DFT results

| formula | symmetry | method | result | expt. |
|---|---|---|---|---|
| lanthanum tantalate (LaTaO4) | C2/c | r2SCAN shifted to the HSE06 gap | static refractive index n(0) 2.03; electronic part of the relative permittivity (εel) 4.14; refractive index at 589 nm 2.07; long-wavelength Δn 0.071; 589 nm birefringence 0.077; Abbe coefficient 41 | LaTaO4 (monoclinic P21/c): electronic permittivity 4.63 (ceramic, 300 K, infrared reflectivity fit) |
| Li2TlBiCl6 | R-3 | r2SCAN+rVV10 shifted to the HSE06 gap | static refractive index n(0) 1.89; electronic part of the relative permittivity (εel) 3.57; refractive index at 589 nm 1.95; long-wavelength Δn 0.009; 589 nm birefringence 0.013; Abbe coefficient 20 | - |
| Li3AlF6 | Pna21 | r2SCAN shifted to the HSE06 gap | static refractive index n(0) 1.37; electronic part of the relative permittivity (εel) 1.88; refractive index at 589 nm 1.37; long-wavelength Δn 0.005; 589 nm birefringence 0.005; Abbe coefficient 140 | refractive index 1.3714 |
| CdVI4 | C2/m | r2SCAN+U+rVV10 shifted to the HSE06 gap | static refractive index n(0) 2.21; electronic part of the relative permittivity (εel) 4.88; refractive index at 589 nm 2.31; long-wavelength Δn 0.086; 589 nm birefringence 0.116; Abbe coefficient 15 | - |
| strontium germanate (SrGeO3) | P-1 | r2SCAN shifted to the HSE06 gap | static refractive index n(0) 1.72; electronic part of the relative permittivity (εel) 2.94; refractive index at 589 nm 1.74; long-wavelength Δn 0.014; 589 nm birefringence 0.013; Abbe coefficient 51 | - |
| BiRuF6 | R-3 | r2SCAN shifted to the HSE06 gap | static refractive index n(0) 1.72; electronic part of the relative permittivity (εel) 2.96; refractive index at 589 nm 1.75; long-wavelength Δn 0.021; 589 nm birefringence 0.025; threshold energy for direct absorption of 1 per micrometer 3.11 eV | - |
| C8H14CuO12 | P21 | r2SCAN+rVV10 shifted to the HSE06 gap | static refractive index n(0) 1.56; electronic part of the relative permittivity (εel) 2.43; refractive index at 589 nm 1.57; long-wavelength Δn 0.055; 589 nm birefringence 0.060; Abbe coefficient 70 | - |
| MnAlCl5 | C2/c | r2SCAN+U+rVV10 shifted to the HSE06 gap | static refractive index n(0) 1.71; electronic part of the relative permittivity (εel) 2.93; refractive index at 589 nm 1.74; long-wavelength Δn 0.037; 589 nm birefringence 0.041; Abbe coefficient 41 | MnAlCl5 (phase not stated): refractive index 1.785 (single crystal, at 589 nm, greatest principal value) |
| CaFePoO6 | P-31c | r2SCAN+U shifted to the HSE06 gap | static refractive index n(0) 2.26; electronic part of the relative permittivity (εel) 5.09; refractive index at 589 nm 2.61; long-wavelength Δn 0.405; 589 nm birefringence 0.709; threshold energy for direct absorption of 1 per micrometer 2.00 eV | - |
| Li2PaPuO6 | R-3 | r2SCAN shifted to the HSE06 gap | static refractive index n(0) 2.10; electronic part of the relative permittivity (εel) 4.40; refractive index at 589 nm 2.16; long-wavelength Δn 0.037; 589 nm birefringence 0.037; Abbe coefficient 21 | - |
| Rb3Cr2PuSe6 | C2/m | r2SCAN+rVV10 shifted to the HSE06 gap | static refractive index n(0) 2.51; electronic part of the relative permittivity (εel) 6.32; refractive index at 589 nm 2.91; long-wavelength Δn 0.298; 589 nm birefringence 0.639; threshold energy for direct absorption of 1 per micrometer 1.85 eV | - |
| Ca2ZrMoO6 | P21/c | r2SCAN+U shifted to the HSE06 gap | static refractive index n(0) 2.21; electronic part of the relative permittivity (εel) 4.87; refractive index at 589 nm 2.11; long-wavelength Δn 0.064; 589 nm birefringence 0.348; threshold energy for direct absorption of 1 per micrometer 1.82 eV | - |
| K2BaBr6 | P-1 | r2SCAN+rVV10 shifted to the HSE06 gap | static refractive index n(0) 2.02; electronic part of the relative permittivity (εel) 4.06; refractive index at 589 nm 2.22; long-wavelength Δn 0.798; 589 nm birefringence 1.205; threshold energy for direct absorption of 1 per micrometer 3.07 eV | - |
| In3AlP4 | P-43m | r2SCAN shifted to the HSE06 gap | static refractive index n(0) 2.93; electronic part of the relative permittivity (εel) 8.56; refractive index at 589 nm 3.36; threshold energy for direct absorption of 1 per micrometer 2.04 eV; calculated absorption onset relative to the band gap 0.03 eV; threshold energy for direct absorption of 10 per micrometer 3.05 eV | - |
| Sn3O4 | P21/c | r2SCAN+rVV10 shifted to the HSE06 gap | static refractive index n(0) 2.34; electronic part of the relative permittivity (εel) 5.46; refractive index at 589 nm 2.53; long-wavelength Δn 0.115; 589 nm birefringence 0.195; threshold energy for direct absorption of 1 per micrometer 2.81 eV | - |
| K2ZnGe2O6 | C2221 | r2SCAN shifted to the HSE06 gap | static refractive index n(0) 1.66; electronic part of the relative permittivity (εel) 2.74; refractive index at 589 nm 1.68; long-wavelength Δn 0.022; 589 nm birefringence 0.022; Abbe coefficient 45 | - |
| KBi(SO4)2 | R32 | r2SCAN shifted to the HSE06 gap | static refractive index n(0) 1.73; electronic part of the relative permittivity (εel) 3.01; refractive index at 589 nm 1.76; long-wavelength Δn 0.036; 589 nm birefringence 0.038; Abbe coefficient 41 | - |
| Ba4Si3Br2 | P21/c | r2SCAN+rVV10 shifted to the HSE06 gap | static refractive index n(0) 3.50; electronic part of the relative permittivity (εel) 12.3; refractive index at 589 nm 3.20; long-wavelength Δn 0.390; 589 nm birefringence 0.202; threshold energy for direct absorption of 1 per micrometer 0.74 eV | - |
| C12H14N2S6 | P-1 | r2SCAN+rVV10 shifted to the HSE06 gap | static refractive index n(0) 2.33; electronic part of the relative permittivity (εel) 5.42; refractive index at 589 nm 2.63; long-wavelength Δn 1.029; 589 nm birefringence 1.865; threshold energy for direct absorption of 1 per micrometer 1.73 eV | - |
| TlCuBr5 | C2/c | r2SCAN+rVV10 shifted to the HSE06 gap | static refractive index n(0) 2.67; electronic part of the relative permittivity (εel) 7.14; long-wavelength Δn 1.081; 589 nm birefringence 1.215; threshold energy for direct absorption of 1 per micrometer 1.69 eV; calculated absorption onset relative to the band gap 0.27 eV | - |
| open-framework silicon (Si24) | Cmcm | r2SCAN shifted to the HSE06 gap | static refractive index n(0) 3.37; electronic part of the relative permittivity (εel) 11.3; refractive index at 589 nm 3.88; long-wavelength Δn 0.108; 589 nm birefringence 0.234; threshold energy for direct absorption of 1 per micrometer 2.22 eV | Si (Fd-3m): refractive index 3.42 (at 4000 nm), electronic permittivity 11.9 (optical frequency) |
| Mg2OsH4 | Cmcm | r2SCAN shifted to the HSE06 gap | static refractive index n(0) 2.38; electronic part of the relative permittivity (εel) 5.68; refractive index at 589 nm 2.51; long-wavelength Δn 0.193; 589 nm birefringence 0.264; threshold energy for direct absorption of 1 per micrometer 3.24 eV | - |
| K3Na3CdBr8 | R-3m | r2SCAN+rVV10 shifted to the HSE06 gap | static refractive index n(0) 1.69; electronic part of the relative permittivity (εel) 2.85; refractive index at 589 nm 1.72; long-wavelength Δn 0.000; 589 nm birefringence 0.000; Abbe coefficient 33 | - |
| InSb2O4Br | P4/mmm | r2SCAN shifted to the HSE06 gap | static refractive index n(0) 2.38; electronic part of the relative permittivity (εel) 5.67; refractive index at 589 nm 2.52; long-wavelength Δn 0.105; 589 nm birefringence 0.098; threshold energy for direct absorption of 1 per micrometer 2.65 eV | - |